Simulation summary

| compound | space group | case | expt. | theory | average volume per atom [Å³/atom] |
|---|---|---|---|---|---|
| MgSn2VO6 | #148 | - | - | r2SCAN+U | 12.7 |
| LaPtSb | #216 | - | - | r2SCAN meta-GGA | 26.7 |
| PtSi3 | #127 | - | - | r2SCAN meta-GGA | 15.5 |
| Pb2TiO5 | #55 | - | - | r2SCAN+rVV10 | 14.1 |
| SrBeSi5 | #36 | - | - | r2SCAN meta-GGA | 18.9 |
| Sr7LaTi2V6O24 | #38 | - | - | r2SCAN meta-GGA | 11.6 |
| AgNOF4 | P21/m | - | - | r2SCAN meta-GGA | 14.0 |
| LiLuZnWO6 | P21 | - | - | r2SCANh | 10.9 |
| Ag2IrWO6 | #2 | - | - | r2SCAN meta-GGA | 13.6 |
| WNi3 | Pmmn | no spin | - | r2SCAN meta-GGA | 11.6 |
| Mn3GaC | #221 | - | volume = 11.83 Å³/atom (diffraction) | r2SCAN meta-GGA | 12.6 |
| FeSi-type RuSi | - | - | - | r2SCAN meta-GGA | 13.0 |